DFT results

* tetragonal ordered CsBaAs0.5Sb0.5 in P4mm, No. 99, at 2 GPa: DFT (PBEsol) volume 41.5 Å³ per atom
* tetragonal Sc6CoRu3Ni2 in I4mm, No. 107: DFT (PBEsol) volume 15.5 Å³ per atom
* orthorhombic Rh2IrCu3 in Amm2, No. 38: r2SCAN+SOC volume 12.9 Å³ per atom
* CsCuC2 in P42/mmc: r2SCAN-L volume 27.7 Å³ per atom
* trigonal MoVS2Se2 in P3m1, No. 156, at 1 GPa: DFT (LDA) volume 17.4 Å³ per atom
* rhombohedral BaCu2Sn in R-3m, No. 166: hybrid DFT (HSE06) volume 25.3 Å³ per atom
* monoclinic ordered Sn0.5Ge0.5S0.25Te0.75 in Pm, No. 6: DFT (LDA) volume 26.9 Å³ per atom
* tetragonal RuAl3 in P4_2/mnm, No. 136: DFT (r2SCAN) volume 17.3 Å³ per atom
* ZrMoTi2Si4 in Pm: PET-OMAD-S (machine-learned potential) volume 15.0 Å³ per atom
* orthorhombic TaVSn2 in Imm2, No. 44: DFT (r2SCAN) volume 21.5 Å³ per atom
* KNi2Se2 in I4/mmm, at 12 GPa: DFT (LDA) volume 15.8 Å³ per atom [observed: KNi2Se2 (I4/mmm) at ambient pressure: volume = 20.49 Å³/atom (diffraction)]
* tetragonal TiMo3 in P4/mmm, No. 123: PET-OMAD-S (machine-learned potential) volume 15.3 Å³ per atom
* tetragonal SrAgIn2Ge in I4mm, No. 107: DFT (r2SCAN) volume 24.9 Å³ per atom
* Hg3ZnSe4 in R3m: r2SCAN+D3(BJ)-ATM volume 27.4 Å³ per atom
* tetragonal niobium oxyphosphate (NbPO5) in P4/nmm, No. 129, -0.8% biaxial strain in the (100) plane: hybrid DFT (HSE06) volume 12.1 Å³ per atom [observed: unstrained NbPO5 (P4/n): volume = 11.97 Å³/atom (diffraction)]
* orthorhombic ordered Hg0.5Zn0.5Se in Pmc2_1, No. 26: DFT (PBEsol) volume 25.4 Å³ per atom